Simulation summary

We ran DFT-r2SCAN on CrFeIr (space group P6̄m2) and found that its atomic volume is 13 Å³/atom.

When K₂NaErCl₆ (space group P2₁/c) is calculated with r2SCAN+rVV10, the atomic volume is 27 Å³/atom.

We ran DFT-r2SCAN on K2LiGaAs2 (space group Cmce) and found that its atomic volume is 25 Å³/atom. Measurements on it find a volume of 24.63 Å³/atom (diffraction).

When Cu3AgAl2 (space group C2/c) is calculated with DFT-r2SCAN, the atomic volume is 13 Å³/atom.

We ran DFT-r2SCAN on Sc2NiIr3Si4 (space group P-4m2) and found that its atomic volume is 15 Å³/atom.

We ran DFT-r2SCAN on Hf₃Al₃N (space group Fd3̄m) and found that its atomic volume is 16 Å³/atom.

When LaAl(PO4)2 (space group P-3) is calculated with DFT-r2SCAN, the atomic volume is 12 Å³/atom.

We ran DFT-r2SCAN on Mg₃Rh₂AuIn₃ (space group P6̄2m) and found that its atomic volume is 18 Å³/atom.

We ran r2SCAN+U on MnP₄O₁₂ (space group Pbcn) and found that its atomic volume is 13 Å³/atom.

When Tl₃BiPa₂O₉ (space group P3̄m1) is calculated with DFT-r2SCAN, the atomic volume is 16 Å³/atom.

We ran DFT-r2SCAN on Hf₇Sb₂As₂ (space group Imm2) and found that its atomic volume is 21 Å³/atom.

When SrLaPd₂ (space group Amm2) is calculated with DFT-r2SCAN, the atomic volume is 26 Å³/atom.

We ran r2SCAN+rVV10 on BaSc₂Bi₂ (space group I4/mmm) and found that its atomic volume is 32 Å³/atom.

We ran DFT-r2SCAN on BaSrIn (space group Pnma) and found that its atomic volume is 42 Å³/atom.

When Cd3AsCl3 (space group Pnma) is calculated with r2SCAN+rVV10, the atomic volume is 27 Å³/atom. As measured, Cd3AsCl3 (Pnma) has a volume of 26.93 Å³/atom (diffraction).

We ran DFT-r2SCAN on Ti₅In₃ (space group Fmmm) and found that its atomic volume is 19 Å³/atom.

When YIr₃B₄ (space group P6₃/m) is calculated with DFT-r2SCAN, the atomic volume is 11 Å³/atom.

We ran r2SCAN+U on La₂Cu₂O₅ (space group C2/c) and found that its atomic volume is 13 Å³/atom. Measurements on La2Cu2O5 (Pbam) find a volume of 12.44 Å³/atom (10 K, diffraction).

When CsCuSc₂S₄ (space group Cmcm) is calculated with DFT-r2SCAN, the atomic volume is 22 Å³/atom.

When V₆AuSb (space group Pm3̄) is calculated with DFT-r2SCAN, the atomic volume is 15 Å³/atom.

When PaRuV₂O₈ (space group Cmmm) is calculated with r2SCAN+U, the atomic volume is 11 Å³/atom.

We ran DFT-r2SCAN on KCoCrSe₃ (space group P2₁/m) and found that its atomic volume is 24 Å³/atom.

When Ag5In (space group R32) is calculated with DFT-r2SCAN, the atomic volume is 18 Å³/atom.

We ran DFT-r2SCAN on ErP3O9 (space group Cc) and found that its atomic volume is 14 Å³/atom.

When nickel metaphosphate (space group C2/c) is calculated with r2SCAN+U, the atomic volume is 11 Å³/atom.

When ErTiGe (space group P4/nmm) is calculated with DFT-r2SCAN, the atomic volume is 20 Å³/atom. Measurements on ErTiGe (P4/nmm) find a volume of 20.22 Å³/atom (diffraction).

We ran DFT-r2SCAN on Zr₂FeIr₉ (space group P4/mmm) and found that its atomic volume is 15 Å³/atom.

When KP₂HS₆ (space group C2/c) is calculated with r2SCAN+rVV10, the atomic volume is 25 Å³/atom.

When YPt₄Zn₈ (space group I4/mmm) is calculated with DFT-r2SCAN, the atomic volume is 16 Å³/atom.

We ran DFT-r2SCAN on Ca₂IrCuGa (space group Imm2) and found that its atomic volume is 20 Å³/atom.

When AcGaSe2 (space group P21/m) is calculated with r2SCAN+rVV10, the atomic volume is 27 Å³/atom.

When CaYAg₃ (space group Cmcm) is calculated with DFT-r2SCAN, the atomic volume is 24 Å³/atom.